Calculated properties

r²SCAN run on yttrium niobium carbide (YNbC2) in No. 166 finished: DOS at the Fermi level = 0.153 states/eV per atom, mean Fermi velocity ⟨vF⟩ = 5.410 10⁵ m/s
GGA-PBEsol run on L12 TiCo3 in Pm-3m finished: average DOS within approximately ±0.2 eV of the Fermi level = 1.312 states/eV per atom, mean Fermi velocity ⟨vF⟩ = 2.312 10⁵ m/s, spin polarization near EF = -43.88 %, modulus of rigidity (Hill average) = 97.50 GPa, E_VRH = 223.4 GPa, c11 = 185.0 GPa
GGA-PBEsol run on β-nickel monoaluminide finished: volume = 11.7 Å^3/atom [expt.: volume = 11.96 Å³/atom (diffraction)]
r²SCAN run on ordered Ge0.25Si0.75 in No. 156, +1.5% biaxial strain in the (0001) plane finished: volume = 21.2 Å^3/atom
GGA-PBEsol run on yttrium indium aluminum nitride (YInAlN3) in No. 107, at 2.5 GPa finished: volume = 11.9 Å^3/atom
GGA-PBE run on V3Zn2C in P4132 finished: volume = 12.2 Å^3/atom
GGA-PBE run on Ga2AlPAs2 in No. 156, -0.5% biaxial strain in the (0001) plane finished: volume = 22.5 Å^3/atom
SevenNet-0 (machine-learned potential) run on PZT 50/50 in No. 25, +3% biaxial strain in the (001) plane (remark: doubtful: the cells may differ in a second way, such as a distortion that only some of them made, so their differences needn't come from the stated change) finished: energy difference ΔE with respect to the unstrained lattice = 4.515 meV per atom
MACE-MPA-0 (machine-learned potential) run on MnFeNi6 intermetallic in No. 123, +2.4% uniaxial strain along [001] finished: energy difference ΔE with respect to the unstrained lattice = 3.780 meV per atom, uniaxial tensile stress (negative in compression) = 4.634 GPa
GGA-PBEsol run on Mn2CoNi intermetallic in No. 47, -2% biaxial strain in the (001) plane finished: magnetization M = 0.00 μB per atom
GGA-PBE run on Mo2Si5C7 in No. 160, at 2 GPa finished: theoretical bandgap energy = 0.00 eV
GGA-PBEsol run on Ga6N3P2As in No. 156, -1.2% biaxial strain in the (0001) plane finished: average DOS within approximately ±0.4 eV of the Fermi level = 0.089 states/eV per atom, energy difference ΔE with respect to the unstrained lattice = 3.271 meV per atom, half-trace of the in-plane stress tensor (compression negative) = -2.689 GPa
GGA-PBEsol run on Ru4HgPb intermetallic in No. 187 finished: unit-cell parameter a = 4.570 Å, cell length c = 5.366 Å, volumetric mass density = 13.89 g cm⁻³, mean distance to the closest neighbouring atom = 2.582 Å
GGA-PBE run on titanium vanadium oxide (TiVO4) in No. 65, -3% uniaxial strain along [010] finished: magnetization M = 0.17 μB per atom
GGA-PBE run on W6AlSiC4 in P-6m2 (remark: doubtful: it includes the strain energy of another functional's geometry) finished: ΔEf = 0.12 eV per atom
GGA-PBEsol run on rock-salt zirconium mononitride (remark: without LO-TO splitting) finished: top zone-centre optical mode = 502 1/cm
PET-MAD-S 1.6+D3(BJ) (machine-learned potential) run on YTaBr2Cl6 in No. 1, -0.5% uniaxial strain along [001] finished: volume = 29.1 Å^3/atom
GGA-PBEsol run on Nd2Se3 in P-3m1 (remark: doubtful) finished: theoretical bandgap energy = 0.00 eV [expt.: Nd2Se3 (I-43d): band gap = 1.6 eV]
GGA-PBE run on Cd3S2Se in No. 156, -0.75% biaxial strain in the (0001) plane finished: theoretical bandgap energy = 0.63 eV
PET-OMat-S (machine-learned potential) run on InGaAlSb3 in P3m1 finished: ΔEf = -0.12 eV per atom
GGA-PBEsol run on Ni3Fe2S2 in R-3m finished: magnetization M = 1.05 μB per atom
GGA-PBEsol run on TiMo2C3 in P-6m2, +3% biaxial strain in the (0001) plane finished: average DOS within approximately ±0.4 eV of the Fermi level = 0.467 states/eV per atom
HSE06@PBE run on indium(I) iodide, 2D sheet finished: E_vac − E_VBM = 5.28 eV
GGA-PBE run on dysprosium oxytelluride in No. 139 finished: volume = 19.8 Å^3/atom [expt.: volume = 19.09 Å³/atom (diffraction)]
r²SCAN run on Be2Cu intermetallic in No. 227, at 9 GPa finished: volume = 8.4 Å^3/atom
MACE-MPA-0 (machine-learned potential) run on Ru3Al intermetallic in No. 225 finished: volume = 13.9 Å^3/atom
LDA run on ordered ZnS0.5Se0.5 in No. 8 finished: volume = 20.6 Å^3/atom
GGA-PBE run on ordered W0.75Mo0.25 in No. 12, R-3m order finished: average DOS within approximately ±0.4 eV of the Fermi level = 0.522 states/eV per atom
r²SCAN run on boron carbide (B13C2), +0.75% biaxial strain in the (10-10) plane finished: volume = 7.5 Å^3/atom
GGA-PBE run on LiAgNb2O6 in R3, +3.6% biaxial strain in the (0001) plane finished: unit-cell parameter a = 5.543 Å, cell length c = 14.99 Å, volumetric mass density = 4.953 g cm⁻³, mean distance to the closest neighbouring atom = 2.006 Å, minimum first-shell coordination distance d_min of O = 1.911 Å, longest O bond length in the first coordination shell = 1.914 Å
PBE0 run on silicon dioxide in No. 5, -1% uniaxial strain along [010] finished: theoretical bandgap energy = 8.31 eV [expt.: unstrained SiO2 (quartz, P3121): band gap = 9.0 eV (approximate)]
PET-MAD-S 1.6 (machine-learned potential) run on cubic spinel cadmium indate finished: bulk elastic modulus = 145 GPa